Calculated properties

1. Pb2ZrTiO6 (P4mm), -2.4% biaxial strain in the (001) plane: PBEsol lattice constant a 3.893 Å, lattice constant c 8.914 Å, density 7.982 g/cm³, mean distance to the nearest neighbour 2.042 Å, shortest distance from Ti to its first shell of neighbours 1.753 Å, longest distance from Ti to its first shell of neighbours 1.753 Å
2. CdGeSb₂Se₅ (#156), (0001)-plane biaxial strain: +0.5%: rev-vdW-DF2 lattice constant a 4.081 Å, lattice constant c 15.85 Å, density 5.983 g/cm³, mean distance to the nearest neighbour 2.824 Å, shortest distance from Cd to its first shell of neighbours 2.838 Å, longest distance from Cd to its first shell of neighbours 2.852 Å
3. Li₂BaTa₂O₇ (#139): r2SCAN lattice constant a 3.993 Å, lattice constant c 18.12 Å, density 7.186 g/cm³, mean distance to the nearest neighbour 2.047 Å, shortest distance from Ta to its first shell of neighbours 1.864 Å, longest distance from Ta to its first shell of neighbours 2.161 Å
4. Ag₃Bi (#221): LDA lattice constant a 4.229 Å, density 11.70 g/cm³, mean distance to the nearest neighbour 2.990 Å, shortest distance from Bi to another atom 2.990 Å
5. SrCo₂HfO₆ (#167): PBE+U lattice constant a 5.469 Å, lattice constant c 34.03 Å
6. brownmillerite Sr₂In₂O₅ (#46): r2SCAN lattice constant a 15.89 Å, lattice constant b 6.079 Å, lattice constant c 5.846 Å, density 5.702 g/cm³, mean distance to the nearest neighbour 2.169 Å, shortest distance from Sr to its first shell of neighbours 2.487 Å [measured: a = 15.84, b = 6.049, c = 5.81 Å (diffraction, on the paper's own axes)]
7. AgP₂ (#14), (001)-plane biaxial strain: -2%: PBEsol lattice constant a 6.017 Å, lattice constant b 4.920 Å, lattice constant c 7.868 Å, density 5.233 g/cm³, mean distance to the nearest neighbour 2.272 Å, shortest distance from Ag to its first shell of neighbours 2.443 Å [measured: AgP2 (P21/c): a = 6.217, b = 5.059, c = 7.806 Å (on the paper's own axes); unstrained AgP2 (P21/c): density = 5.01 g/cm³]
8. C-type Lu₂Si₂O₇: PBE (remark: doubtful) lattice constant a 6.808 Å, lattice constant b 8.929 Å, mean distance from the Lu site to its 6 nearest neighbours 2.245 Å [measured: a = 6.762, b = 8.835, c = 4.711 Å (293 K, X-ray diffraction, on the paper's own axes)]
9. Ru₂Si (#194), 3 GPa: PBE lattice constant a 4.173 Å, lattice constant c 5.288 Å, density 9.588 g/cm³, mean distance to the nearest neighbour 2.488 Å, mean distance from the Ru site to its first shell of neighbours 2.676 Å [measured: Ru2Si (Pnma) at ambient pressure: density = 9.749 g/cm³ (X-ray)]
10. TiSnS₂Se₂ (#8), -3.6% [100] uniaxial strain: PBE lattice constant a 12.26 Å, lattice constant b 7.777 Å, lattice constant c 7.129 Å, density 4.502 g/cm³, mean distance to the nearest neighbour 2.483 Å, shortest distance from S to its first shell of neighbours 2.330 Å
11. NaBiO₂ (#15): PBE lattice constant a 7.380 Å, lattice constant b 7.342 Å, lattice constant c 5.979 Å, density 6.783 g/cm³, mean distance to the nearest neighbour 2.212 Å, β of the conventional cell 127.1 ° [measured: a = 7.392, b = 7.255, c = 5.882 Å (diffraction, on the paper's own axes)]
12. Mg₈GdIn₄ (#12): PBE+U lattice constant a 11.85 Å, lattice constant b 10.34 Å, lattice constant c 5.793 Å, β of the conventional cell 119.1 °